{"formula": "BaCo₂Si", "sg": "P6₃/mmc", "xc": "HSE06 hybrid DFT", "density of states N(E) averaged over approximately EF ± 0.2 eV [states/eV per atom]": 0.228, "spin polarization ratio near the Fermi energy [%]": -12.80, "maximum site-projected spin moment [μ_B]": 1.899}
{"formula": "AlGaS₄Zn", "sg": "I4̄", "case": "+2.4% (001) biaxial strain, out-of-plane dimension fixed", "xc": "PBEsol+D3(BJ)", "theoretical VBM–CBM gap [eV]": 2.6}
{"formula": "ordered Sn₀.₅Ge₀.₄₃₇₅Si₀.₀₆₂₅", "sg": "P3m1", "xc": "DFT (PBEsol)", "mean atomic volume [Å³/atom]": 28}
{"formula": "FeIr₃Mn₄", "sg": "I4/mmm", "xc": "SevenNet-0 (machine-learned potential)", "mean atomic volume [Å³/atom]": 13}
{"formula": "Ge₅SeSnTe₅", "sg": "Cm", "case": "uniaxial ε_[001] = +3%, ε⊥ = 0", "xc": "r2SCAN meta-GGA", "mean nearest-neighbour (NN) spacing [Å]": 2.788, "smallest first-neighbour distance of tin [Å]": 2.825, "maximum first-shell bond length around tin [Å]": 3.417}
{"formula": "BN₂Sc", "sg": "Pmma", "xc": "r2SCAN+rVV10", "mean atomic volume [Å³/atom]": 10}
{"formula": "CoFePt", "sg": "Pnma", "xc": "EAM (force field)", "mean atomic volume [Å³/atom]": 12}
{"formula": "L12 Ni3Sn", "sg": "Pm-3m", "case": "+1% biaxial strain in the (001) plane", "xc": "SevenNet-l3i5 (machine-learned potential)", "strain-induced change in total energy [meV atom⁻¹]": 1.441, "mean in-plane stress (negative in compression) [GPa]": 1.752}
{"formula": "Ge₃Ta₅Ti", "sg": "R3", "xc": "r2SCAN meta-GGA", "density of states N(E) averaged over approximately EF ± 0.2 eV [states/eV per atom]": 0.418}
{"formula": "Cu₂InY₂", "sg": "P4/mbm", "case": "uniaxial strain ∥ [110]: +2.4%", "xc": "DFT (PBEsol)", "density of states N(E) averaged over approximately EF ± 0.2 eV [states/eV per atom]": 0.757, "uniaxial stress (tension positive) [GPa]": 1.901}
{"formula": "Ni", "xc": "PBEsol+SOC", "density of states N(E) averaged over approximately EF ± 0.2 eV [states/eV per atom]": 1.673, "maximum site-projected spin moment [μ_B]": 0.601, "maximum absolute site-resolved orbital moment m_orb [μ_B]": 0.045, "lab value": "ordered moment = 0.62 μB (for Ni, neutron scattering)"}
{"formula": "Mn₄N₃", "sg": "I4/mmm", "xc": "SevenNet-l3i5 (machine-learned potential)", "K0 [GPa]": 145}
{"formula": "Ba2PtCu", "sg": "R3m", "xc": "DFT (PBEsol)", "C13 [GPa]": 6.31, "C33 [GPa]": 21.11, "C44 [GPa]": 2.51, "Poisson's ratio (Hill)": 0.334}
{"formula": "C6H5IN2", "sg": "P-1", "xc": "PET-MAD-S 1.6+D3(BJ) (machine-learned potential)", "remark": "without LO-TO splitting", "top zone-centre optical mode [1/cm]": 3210}
{"formula": "HfSnSe4", "sg": "P-3m1", "xc": "r2SCAN+D3(BJ)", "theoretical min. direct gap [eV]": 1.359}
{"formula": "γ′-AlPt₃", "case": "biaxially strained by -0.8% in the (110) plane", "xc": "LAK", "theoretical VBM–CBM gap [eV]": 0.0}